[rigid-ion Morse (force field)] ordered Sn0.25Si0.75O2 (C2) (remark: without LO-TO splitting): highest zone-center phonon = 1057 cm⁻¹
[rev-vdW-DF2] 2H-WTe2, +1.5% equibiaxial strain in (0001), other strain components zero: hole mass (harmonic mean over directions) = 1.176 m_e, energy relative to the unstrained cell = 5.333 meV/atom, mean in-plane stress, positive in tension = 2.232 GPa
[MACE-MPA-0+D3(BJ) (machine-learned potential)] ordered Zr0.5Ti0.5O2 (C2/m), under uniaxial strain of +1.6% in the [010] direction: energy relative to the unstrained cell = 2.002 meV/atom, uniaxial stress, positive in tension = 2.958 GPa
[PBEsol] VPBr, 2D slab, ε_biax = +1% in plane: density of states within about 0.2 eV of the Fermi level = 0.929 states/eV per atom, largest spin moment on one atom = 0.147 μB, energy relative to the unstrained cell = 1.886 meV/atom, mean in-plane stress, positive in tension = 1.024 N/m
[PBEsol] PbTiO2S (P4/mmm): formation energy = -1.78 eV per atom
[PBEsol] Heusler FeCo2Ge (Fm-3m) (remark: doubtful): lattice constant a = 5.648 Å, mean distance to the nearest neighbour = 2.446 Å; vs expt.: a = 5.743 Å (powder X-ray diffraction)
[PBE] ScMnNi4In2 (R-3m), biaxially strained by -0.75% in the (0001) plane: lattice constant a = 4.333 Å, lattice constant c = 21.51 Å, density = 8.036 g/cm³, mean distance to the nearest neighbour = 2.622 Å, shortest distance from Ni to its first shell of neighbours = 2.613 Å, longest distance from Ni to its first shell of neighbours = 3.168 Å
[MACE-MPA-0 (machine-learned potential)] ordered Sn0.5Si0.5O2 (I41md): volume = 10.3 Å³ per atom
[PBE] MoCo2B4 (Immm), -1% uniaxial strain along [001]: density of states within about 0.2 eV of the Fermi level = 0.273 states/eV per atom, energy relative to the unstrained cell = 1.394 meV/atom, uniaxial stress, positive in tension = -5.395 GPa
[r²SCAN] AuGa (Pnma): density of states within about 0.2 eV of the Fermi level = 0.220 states/eV per atom
[PBE] NbRuAl2 (I-4m2): density of states within about 0.2 eV of the Fermi level = 0.533 states/eV per atom, mean Fermi velocity = 3.737 10⁵ m/s
[rVV10] Hf2TiN3 (C2/c): density of states within about 0.4 eV of the Fermi level = 0.382 states/eV per atom
[PET-OMat-S (machine-learned potential)] Ni3Au3Sn2 (R-3m), +1.5% equibiaxial strain in (11-20), other strain components zero: energy relative to the unstrained cell = 5.162 meV/atom, mean in-plane stress, positive in tension = 3.206 GPa
[LDA] ordered TiI1.5Br1.5 (Pm): theoretical band gap = 0.00 eV
[PBEsol] Ba2ZnN2 (I4/mmm), biaxially strained by -2% in the (100) plane (remark: without LO-TO splitting): highest zone-center phonon = 668 cm⁻¹
[PBEsol] YScTi2O7 (C2), under uniaxial strain of +2% in the [100] direction: theoretical smallest direct gap = 3.891 eV
[PBEsol] Mg2HgSeTe2 (P3m1): formation energy = -0.67 eV per atom
[MACE-MPA-0 (machine-learned potential)] ZnSnSe2 (Pm): volume = 27.7 Å³ per atom
[PBE] NiCu (I41/amd), biaxially strained by +0.75% in the (001) plane (remark: doubtful): strain normal to the (001) plane = -1.023 %
[r²SCAN] GaH2F (P4/mmm): lattice constant a = 3.384 Å, lattice constant c = 3.916 Å, density = 3.361 g/cm³, mean distance to the nearest neighbour = 1.758 Å
[LDA+U] Ba2FeTaO6 (P4/mmm), shear strain of +1.5% between the [001] and [110] directions: density of states within about 0.2 eV of the Fermi level = 0.045 states/eV per atom, spin polarisation near the Fermi level = 27.64 %, largest spin moment on one atom = 4.138 μB
[PBEsol] DyLaNi2C4 (Amm2), biaxially strained by -1.2% in the (001) plane: density of states within about 0.2 eV of the Fermi level = 1.032 states/eV per atom, spin polarisation near the Fermi level = -69.16 %, largest spin moment on one atom = 4.708 μB, energy relative to the unstrained cell = 3.159 meV/atom, mean in-plane stress, positive in tension = -3.267 GPa
[r²SCAN] AgInAsCl (P3m1): lattice constant a = 4.286 Å, lattice constant c = 7.063 Å, density = 4.922 g/cm³, mean distance to the nearest neighbour = 2.556 Å, shortest distance from Ag to its first shell of neighbours = 2.512 Å, longest distance from Ag to its first shell of neighbours = 2.745 Å
[PBE+U] Mg2FeZn2O5 (C2/m): volume = 10.1 Å³ per atom